| Compound | Space group | Case | Theory | Remark | Result | experiment |
|---|---|---|---|---|---|---|
| Heusler ZrRu₂Sn | - | - | HSE06 | doubtful | theoretical smallest direct gap 0.558 eV | - |
| TiSnO₄ | Cmmm | at the lattice parameters of HfSnO₄ | DD-RSH-CAM | - | theoretical smallest direct gap 3.823 eV | - |
| c-BAs | - | (110) biaxial strain, ε = +1% | PET-OMat-S (machine-learned potential) | without LO-TO splitting | highest zone-center phonon 681 cm-1 | unstrained BAs (zinc blende, F-43m): highest zone-centre phonon 698 cm⁻¹ (single crystal, 294 K, Raman spectroscopy) |
| VTiSiC₃ | P3m1 | at p = 6 GPa | PBEsol | - | lowest optical phonon at the zone centre (negative if imaginary) 90.39 cm⁻¹ | - |
| Cs₃AgF₄ | Immm | - | LDA (VWN) | - | theoretical band gap 2.07 eV | - |
| Mo3In | P4/mmm | - | HSE06 | - | volume 16.9 Å³/atom | - |
| Ca₂Cu₂AsSb | P6̄m2 | - | r2SCAN | - | formation energy -0.84 eV/atom | - |
| Ca₃CdO₄ | Pm3̄m | - | r2SCAN | - | energy of mixing from CaO and CdO in the Fm-3m structure -9.816 meV/atom | - |